DFT results

Q: What does SCAN give for NaVSi2O6 pyroxene?
A: The a-axis lattice constant is 9.632 Å, the cell length b is 8.684 Å, the c lattice constant is 5.287 Å and the β is 106.65 degrees.
In experiments on NaVSi2O6 (C2/c), a = 9.634, b = 8.741, c = 5.296 Å (on the paper's own axes).

Q: What does G0W0@r2SCAN give for Zn2Mo3O8 (P6_3mc) (structure optimized with r2SCAN+U)?
A: The theoretical electronic band gap is 2.87 eV.
In the lab, it shows a band gap of 1.75 eV (polar hexagonal A2Mo3O8 (kamiokite type), single crystal, optical transmittance).

Task: estimate the B3LYP result for InN.
Answer: incompressibility 130 GPa
When it is measured, the bulk modulus is 125 GPa (wurtzite, X-ray diffraction).

Task: estimate the vdW-DF3-opt2 result for Ca3Al2Si3O12 (Ia-3d).
Answer: a-axis lattice constant 11.868 Å
As measured, it has a = 11.851 Å (grossular, synthetic).

Task: estimate the LDA result for thiospinel MnCr2S4.
Answer: longitudinal elastic wave velocity 5.75 km s⁻¹, transverse sound velocity 2.99 km s⁻¹ and ΘD 393 K

Task: estimate the rev-vdW-DF2 result for AlN.
Answer: isotropic modulus of rigidity 122 GPa, polycrystalline Young's modulus E 304 GPa, Poisson's ratio of a randomly oriented polycrystal 0.243, c11 380 GPa, c12 131 GPa and c13 99.5 GPa
As measured, it has a shear modulus of 137 GPa (ceramic, 298 K), a Young's modulus of 340 GPa, a Poisson's ratio of 0.24 (ceramic, 298 K, hot-pressed), a C11 of 410.5 GPa (single crystal, 300 K), a C12 of 149 GPa and a C13 of 100 GPa (wurtzite, 300 K).

Task: estimate the r2SCAN+D3 result for GaN.
Answer: static εr 9.8
Experimentally, it has a static permittivity of 8.9 (wurtzite, 298 K).

Q: What does PBE0 give for ScNi2 (Fd-3m)?
A: The net magnetic moment μ is 0.00 Bohr magnetons per atom.

Q: What does B3LYP give for C15 ZrZn2 (Fd-3m)?
A: The volume is 17.4 Å³ per atom.
When it is measured, the volume is 16.86 Å³/atom (diffraction).

Q: What does G0W0@r2SCAN give for MgFe2O4 (Imma) (structure optimized with r2SCAN+U)?
A: The theoretical electronic band gap is 2.19 eV.

Q: What does r2SCAN+rVV10 give for RbTi2(PO4)3 (R-3c)?
A: The a-axis lattice constant is 8.300 Å and the c lattice constant is 23.657 Å.
Experimentally, it has a = 8.29, c = 23.53 Å (295 K, diffraction).

Task: estimate the revPBE+D3 result for BaPd(IO3)4 (P1).
Answer: a-axis lattice constant 5.785 Å, cell length b 7.342 Å, c lattice constant 8.137 Å, lattice angle α 105.36 degrees, β 94.56 degrees and γ 112.55 degrees

Task: estimate the RPBE result for TiN (remark: without LO-TO splitting).
Answer: highest optical phonon frequency at Γ 488 1/cm

Q: What does LAK give for C15 MgCu2?
A: The a-axis lattice constant is 7.068 Å.
Experimentally, MgCu2 (Fd-3m) has a = 7.066 Å (cubic fcc).

Task: estimate the rev-vdW-DF2 result for HoRh2 (Fd-3m).
Answer: volume 17.3 Å³ per atom
In experiments on it, the volume is 17.06 Å³/atom (diffraction).

Q: What does r2SCAN give for defect chalcopyrite HgGa2Se4?
A: The theoretical electronic band gap is 1.40 eV.
Experimentally, HgGa2Se4 (I-4) has a band gap of 1.95 eV (300 K, unpolarized, optical absorption).

Task: estimate the r2SCAN+D4 result for monoclinic B2S3.
Answer: theoretical minimum direct band gap 2.64 eV

Task: estimate the PBE0 result for scheelite-type BaWO4 (r2SCAN-optimized structure).
Answer: theoretical minimum direct band gap 7.16 eV

Task: estimate the LAK result for La10OSe14 (I4_1/acd).
Answer: E_form -2.35 eV/atom

Task: estimate the SCAN result for cubic NbN.
Answer: volume 10.7 Å³ per atom
Measurements on it find a volume of 10.47 Å³/atom (diffraction).

Task: estimate the B3LYP result for orthorhombic LiBH4.
Answer: theoretical minimum direct band gap 8.77 eV

Task: estimate the PBE0 result for GdRh2 (Fd-3m).
Answer: a-axis lattice constant 7.510 Å
As measured, it has a = 7.514 Å (MgCu2 type, Gd-rich sample).

Q: What does PET-OMat (a learned potential that was trained on PBE), at its own relaxed structure and not DFT's give for rhombohedral NiS?
A: The volume is 13.8 Å³ per atom.
Experiment gives it a volume of 14.02 Å³/atom (diffraction).

Task: estimate the HISS result for CaV2O6 (C2/m) (r2SCAN-optimized structure).
Answer: theoretical electronic band gap 5.27 eV

Q: What does revPBE give for α-Dy2S3?
A: The volume is 22.1 Å³ per atom.
In experiments on Dy2S3 (Pnma), the volume is 21.38 Å³/atom (diffraction).

Task: estimate the RPBE result for perovskite BaZrS3 (Pnma).
Answer: volume 26.0 Å³ per atom

Q: What does HSEsol give for CeCoIn5 (P4/mmm)?
A: The a-axis lattice constant is 4.630 Å and the c lattice constant is 7.461 Å.
In the lab, it shows a = 4.613, c = 7.551 Å (time-of-flight neutron powder diffraction).

Task: estimate the r2SCAN-L result for rutile FeF2 (P4_2/mnm).
Answer: a-axis lattice constant 4.650 Å and c lattice constant 3.362 Å
In the lab, it shows a = 4.696, c = 3.308 Å (rutile, single crystal, 298 K, single-crystal X-ray diffraction).

Task: estimate the optB86b-vdW result for cubic perovskite KMnF3 (Pm-3m) (remark: in its own antiferromagnetic order).
Answer: net magnetic moment μ 0.00 Bohr magnetons per atom

Q: What does optB86b-vdW give for RbSc(SeO3)2 (P6_3mc)?
A: The volume is 16.4 Å³ per atom.
When RbSc(SeO3)2 (P63mc) is measured, the volume is 16.57 Å³/atom (298 K, diffraction).

Q: What does r2SCAN+D3 give for chalcopyrite CuInTe2?
A: The a-axis lattice constant is 6.196 Å and the c lattice constant is 12.410 Å.
When it is measured, a = 6.205, c = 12.363 Å (chalcopyrite).

Q: What does r2SCAN with independent particles and r2SCAN's gap, at long wavelengths give for aragonite CaCO3 (Pnma) (r2SCAN-optimized structure)?
A: The refractive index is 1.72 and the Δn is 0.198.
As measured, it has a refractive index of 1.633 (aragonite, single crystal, at 589 nm, mean of the principal indices) and a size of the birefringence of 0.155 (aragonite, at 589 nm, gamma minus alpha).